DFT results

r2SCAN+U predicts that strontium iron molybdate [P2₁/c, monoclinic] has a V/N of 12 A^3/atom. Experimentally, Sr2FeMoO6 (I4/mmm) has a volume of 12.28 Å³/atom (diffraction).

r2SCAN+rVV10 gives Bi₂EuO₄ [C2/m, monoclinic] (remark: the magnetic order is undecided) a maximum local magnetic moment of 6.45 μ_B, a magnetisation μ0M of 0.63 T, a Fermi-level spin polarization magnitude of 75 % and an energy of the lowest non-ferromagnetic order relative to the ferromagnetic state of 0.0 meV per magnetic atom.

GGA-PBE gives Pd2Pt4Si3 [I-4m2] a formation energy per atom of -0.7 eV per atom.

r2SCANh predicts that AgZn2BS4 [I-42m] has a computed E_gap of 3.1 eV.

a learned potential, harmonic, on a structure that the potential relaxed and DFT didn't predicts that sodium magnesium fluoride [Im-3, cubic] has a lowest Γ-point optical phonon frequency from a machine-learned potential (negative if imaginary) of -35 cm⁻¹, an ω_max(Γ) (MLIP, no LO-TO splitting) of 512 cm⁻¹, a minimum phonon frequency over cell-doubling q-points with a machine-learned interatomic potential (negative values denote imaginary frequencies) of -49 cm⁻¹, a most negative phonon frequency (MLIP, 0 if no imaginary modes) of -49 cm⁻¹ and a maximum phonon frequency (machine-learning potential) of 613 cm⁻¹.

HSE predicts that Tl₂HfB₂O₆ [R-3m, rhombohedral] has a magnetic moment of 0.0 μ_B/atom.

r²SCAN predicts that Co₂NaSe₂ [P-3m1, trigonal] has a calculated density of 5.11 g/cc, an E_compound − E_competing phases of 83 meV per atom, a cohesive energy of the solid of 3.61 eV per atom and a density of states at the Fermi level of 0.19 per eV per atom.

HSE predicts that Sr₃Ge₂As₄ [C2/c, monoclinic] has a computed smallest direct band-gap energy Eg,dir of 1.47 eV.

r2SCAN+D4 gives germanium diselenide [P4₂/nmc, tetragonal] a formation energy per atom of -0.3 eV per atom. Experiment gives GeSe2 (P21/c) a formation enthalpy of -102 kJ/mol, or -0.353 eV per atom (by combustion calorimetry in fluorine).

r2SCAN+rVV10 gives ThTeCl₂ [Cmc2₁, orthorhombic] a V/N of 30 A^3/atom.

HSE predicts that Ca₃SiN₃ [R-3, rhombohedral] has a computed smallest direct band-gap energy Eg,dir of 1.37 eV.

r²SCAN gives Be₂Hf [I4₁/amd, tetragonal] a calculated density of 8.31 g/cc, an E_compound − E_competing phases of 57 meV per atom, a cohesive energy of the solid of 4.80 eV per atom and a density of states at the Fermi level of 0.60 per eV per atom. In the lab, Be2Hf (P6/mmm) shows a density of 8.322 g/cm³ (X-ray density).

r²SCAN gives CrPtKF₆ [F-43m, cubic] a maximum local magnetic moment of 2.50 μ_B, a magnetisation μ0M of 0.42 T and an energy of the lowest non-ferromagnetic order relative to the ferromagnetic state of 32 meV per magnetic atom.

r²SCAN predicts that PdNiFe₂ [Pmmm, orthorhombic] has a magnetic moment of 1.8 μ_B/atom.

r2SCAN+rVV10 gives K3Sc3Zr2O10 [Cmcm] a magnetic moment of 0.0 μ_B/atom.

r²SCAN predicts that the ZnLa₃(211) surface [Pm-3m, cubic] (remark: perhaps lowered by a distortion) has a surface energy σ of 0.7 J/m².

r²SCAN gives CuIr₃Tm₂ [P6₃/mmc, hexagonal] (remark: 4f moments left out) a magnetic moment of 0.0 μ_B/atom.

r2SCAN+rVV10 predicts that Tl2HgGeS4 [I-42m] has a magnetic moment of 0.0 μ_B/atom.

r²SCAN predicts that Fe₂SiB₂ [I4/mmm, tetragonal] has a formation energy per atom of -0.2 eV per atom.

r²SCAN predicts that Li2MoSn6 [I4/m] has a magnetic moment of 0.0 μ_B/atom.

r²SCAN gives MoCsSe₂ [Immm, orthorhombic] a formation energy per atom of -0.8 eV per atom.

r2SCAN+rVV10 predicts that barium thioaluminate [I-4, tetragonal] has a formation energy per atom of -1.7 eV per atom.

r²SCAN gives BaNbF7 [R3] a V/N of 14 A^3/atom.

r2SCAN+U predicts that Cr₂Lu₂O₇ [P4₁2₁2, tetragonal] has a V/N of 13 A^3/atom.

GGA-PBE gives Mo₄VB₁₅ [P-6m2, hexagonal] a formation energy per atom of -0.4 eV per atom.

HSE gives demicheleite-(I) (BiSI) [Pnma] a computed smallest direct band-gap energy Eg,dir of 2.46 eV. Measurements on it find a smallest direct gap of 1.63 eV (room-temperature photoluminescence peak).

a calculation of effective masses (r2SCAN on HSE06's structure, without spin-orbit coupling) gives CdCa₂P₂ [Cmc2₁, orthorhombic] a hole effective mass in the lightest direction of 0.24 m0, a hole effective mass in the heaviest direction of 1.59 m0, a m*_DOS,h of 0.64 m0, a splitting between the top two valence bands at the VBM of 0.16 eV and a minimum VB1–VB2 splitting over states near the VBM of 0.10 eV.

GGA-PBE gives La2MnH7 [P3m1] a V/N of 13 A^3/atom.

r²SCAN predicts that Sn₂La₃Na₃Ge [Pmc2₁, orthorhombic] has an incompressibility of 43 GPa.

r²SCAN predicts that Hf₂BI [P6₃/mmc, hexagonal] has a V/N of 19 A^3/atom.

r²SCAN gives MnLaGe₂ [I-4m2, tetragonal] a calculated density of 6.61 g/cc, an E_compound − E_competing phases of 9 meV per atom, a cohesive energy of the solid of 4.41 eV per atom and a density of states at the Fermi level of 0.44 per eV per atom.

r²SCAN predicts that BeCoB [Fmmm, orthorhombic] has a calculated density of 5.62 g/cc, a cohesive energy of the solid of 5.10 eV per atom and a density of states at the Fermi level of 0.24 per eV per atom.